DFT results

## monoclinic Sc₃AlO₆ (Cm)
MACE-MPA-0 (machine-learned potential) results
average volume per atom: 12.4 A^3/atom

## rhombohedral GaAl₃O₆ (R3̄), -1% [112̄0] uniaxial strain
PBE results
average volume per atom: 9.0 A^3/atom

## monoclinic SiGeN₂O (Cc)
PBE results
average volume per atom: 13.2 A^3/atom

## Pt2Pd4GeSi2 (Amm2)
PBE results
average volume per atom: 15.0 A^3/atom

## hexagonal CrAs (P6₃/mmc)
PBE results
average volume per atom: 16.2 A^3/atom
experiment: CrAs (Pnma): volume 15.57 Å³/atom (diffraction)

## GePb7 (P-43m)
PBE results
average volume per atom: 41.2 A^3/atom

## orthorhombic YSbSe₄ (Cmc2₁), P = 1.5 GPa
PET-OMat-S (machine-learned potential) results
average volume per atom: 27.2 A^3/atom

## trigonal SbGa₄AlN₆ (P3m1)
PET-MAD-S 1.6 (machine-learned potential) results
average volume per atom: 12.2 A^3/atom

## tetragonal In₂PSb (P4̄m2)
LDA results
average volume per atom: 28.6 A^3/atom

## tetragonal Sr₆CN₂Te (P4/mmm), P = 3 GPa
PET-OMAD-S (machine-learned potential) results
average volume per atom: 23.6 A^3/atom

## orthorhombic FePd₂Ge₂ (Pmma)
PBE results
average volume per atom: 16.1 A^3/atom

## rhombohedral LuAu₃Al₇ (R3̄c)
PBE results
average volume per atom: 18.0 A^3/atom
experiment: volume 17.52 Å³/atom (diffraction)